Calculated properties

| compound | symmetry | system | experimental value | functional | remark | result |
|---|---|---|---|---|---|---|
| ZrAlN | P31m | - | - | DFT-PBE | - | calculated density 5.343 g/cm³; average nearest-neighbor distance 2.129 angstrom; lattice parameter a 5.304 angstrom; lattice constant c 5.059 angstrom; average distance from the Zr site to its 3 nearest neighbors 2.378 angstrom |
| NaTlSn$_2$As$_4$ | I$\bar{4}$ | at a pressure of 3 GPa | - | PBE+rVV10L | - | calculated VBM–CBM gap 0.00 eV |
| NaAuRe$_2$O$_8$ | I$\bar{4}$ | - | - | DFT-PBEsol | without LO-TO splitting | ω$_{max}$(Γ) 946 cm^-1 |
| ZrCoBi | F-43m | - | - | r2SCANh | - | calculated smallest direct gap 2.509 eV |
| GaAlBN$_3$ | Cm | at a pressure of 8 GPa | - | r2SCAN+D3(BJ) | - | electron effective mass 0.60 m0 |
| TaSiC2 | P3m1 | +0.5% biaxial strain in the (0001) plane | - | DFT-PBE | - | near-Fermi-level density of states (DOS, window half-width ≈ 0.4 eV) 0.336 states/eV per atom; energy relative to the unstrained structure 0.717 meV atom⁻¹; mean biaxial stress (tension positive) 1.997 GPa |
| rocksalt cesium hydride | - | - | volume = 32.40 Å³/atom (diffraction) | PET-OMAD-S (machine-learned potential) | - | cell volume per atom 30.6 Å^3/atom |
| fcc iridium | - | - | volume = 14.15 Å³/atom (diffraction) | DFT (LDA) | - | cell volume per atom 13.9 Å^3/atom |
| α-silicon nitride | P31c | - | - | GFN1-xTB (tight binding) | - | m$_h$* (harmonic average over directions) 2.412 m0 |
| 3C-gallium phosphide | - | - | smallest direct gap = 2.9 eV (0 K) | DFT-PBEsol | - | calculated smallest direct gap 1.496 eV |
| niobium diselenide (NbSe$_2$) | - | freestanding sheet, +1% in-plane biaxial strain | - | DFT-PBE | without LO-TO splitting | ω$_{max}$(Γ) 279 cm^-1 |
| AlGaPAs | Fmm2 | - | - | DFT-r2SCAN | doubtful: it includes the strain energy of another functional's geometry | energy relative to the P$\bar{4}$m2 ordering 0.334 meV atom⁻¹ |
| TiReS$_3$Se | P3m1 | at a pressure of 3 GPa | - | PBE+D3(BJ) | - | relative change in volume ΔV/V$_0$ -5.189 % |
| InCuNiSn | F-43m | - | - | DFT (LDA) | - | near-Fermi-level density of states (DOS, window half-width ≈ 0.2 eV) 0.497 states/eV per atom; avg. Fermi velocity v$_F$ 7.235 10⁵ m/s |
| Mn$_6$CdO$_8$ | Fm$\bar{3}$m | - | - | DFT-r2SCAN | - | largest local spin magnetic moment μ$_{spin}$ 4.120 Bohr magnetons |
| PbSnS$_2$ | - | freestanding sheet, +0.75% in-plane biaxial strain | - | HSE06@PBE | doubtful | electron affinity 3.16 eV |
| Al$_4$ZrC$_4$ | P$\bar{3}$m1 | uniaxial strain ∥ [1$\bar{1}$00]: +2%, transverse dimensions constant | - | DFT-r2SCAN | - | calculated VBM–CBM gap 0.00 eV |
| Lu$_3$GaO$_6$ | R3 | - | - | MACE-MPA-0+D3(BJ) (machine-learned potential) | - | cell volume per atom 12.4 Å^3/atom |
| MnP-type nickel monosilicide | - | ε$_{biax}$ = +1% in the (001) plane | unstrained NiSi (Pnma): volume = 12.10 Å³/atom (diffraction) | GFN1-xTB (tight binding) | doubtful: it relaxed to a cell whose proportions differ from the given one's by over 8% | cell volume per atom 14.0 Å^3/atom |
| HgZnSe$_2$ | R3m | ε$_{biax}$ = +0.8% in the (11$\bar{2}$0) plane | - | Stillinger-Weber (force field) | - | cell volume per atom 25.5 Å^3/atom |
| Li2PdO2 | Immm | - | - | RPBE | - | lowest optical-branch frequency at the BZ center (negative for an imaginary mode) 215.1 cm^-1 |
| TaNb$_3$As$_2$Bi$_2$ | Pmm2 | - | - | SevenNet-l3i5 (machine-learned potential) | doubtful: it relaxed to a cell whose proportions differ from the given one's by over 8%; without LO-TO splitting | ω$_{max}$(Γ) 261 cm^-1 |
| potassium trisulfide (K$_2$S$_3$) | Pnma | - | K2S3 (Cmc21): formation enthalpy = -467.3 kJ/mol, or -0.9687 eV/atom (powder, 298.15 K, National Bureau of Standards selected value from evaluated thermochemical measurements) | DFT-PBE | doubtful: it includes the strain energy of another functional's geometry | formation energy from the elements -0.78 eV atom⁻¹ |
| Ga$_3$AlN$_4$ | Pm | (001)-plane biaxial strain: -2.25%, cell clamped out of plane | Ga3AlN4 (alloy, P63mc): band gap = 3.95 eV (film, 106 nm, 300 K, spectroscopic ellipsometry) | HSE06@PBE | - | calculated smallest direct gap 3.816 eV |
| AgLiNb$_2$O$_6$ | R3 | - | - | DFT-PBE | doubtful | electron effective mass 1.69 m0 |
| rocksalt sodium bromide | - | ε$_{biax}$ = -1.2% in the (001) plane | unstrained NaBr (Fm-3m): volume = 26.65 Å³/atom (305 K, diffraction) | PBE+D3(BJ) | - | cell volume per atom 25.1 Å^3/atom |
| InGaSb$_2$ | P3m1 | - | - | PET-MAD-S 1.6 (machine-learned potential) | - | single-crystal elastic constant C44 20.22 GPa; Voigt-Reuss-Hill Poisson ratio ν$_{VRH}$ 0.266; Vickers hardness H$_V$ from an empirical formula 3.715 GPa; polycrystalline longitudinal sound velocity 3.726 km s⁻¹; polycrystalline transverse sound velocity 2.104 km s⁻¹; Debye temperature derived from elastic moduli 219.5 K |
| SnSi$_4$Ge$_5$ | I$\bar{4}$m2 | uniaxial [110] strain of -0.5% | - | GFN1-xTB (tight binding) | - | energy relative to the unstrained structure 0.132 meV atom⁻¹; longitudinal stress in uniaxial tension (+) or compression (−) -0.351 GPa |
| lanthanum aluminate (LaAlO$_3$) | R3m | constrained to the InAlO$_3$ lattice | unstrained LaAlO3 (R-3c): band gap = 5.6 eV (single crystal, optical measurement) | mBJ | - | calculated VBM–CBM gap 4.35 eV |
| fcc molybdenum | - | - | Mo (Im-3m): volume = 15.59 Å³/atom (diffraction) | DFT-PBE | - | cell volume per atom 16.0 Å^3/atom |
| InGa$_3$N$_3$As | P3m1 | uniaxial [0001] strain of -1.2% | - | MS2 | - | near-Fermi-level density of states (DOS, window half-width ≈ 0.2 eV) 0.108 states/eV per atom |
| bcc calcium | - | - | density = 1.52 g/cm³ (bcc, 753 K), a = 4.48 Å (β, bcc, above 443 C) | DFT-PBEsol | - | calculated density 1.648 g/cm³; average nearest-neighbor distance 3.743 angstrom; lattice parameter a 4.322 angstrom; average distance from the Ca site to its 8 nearest neighbors 3.743 angstrom |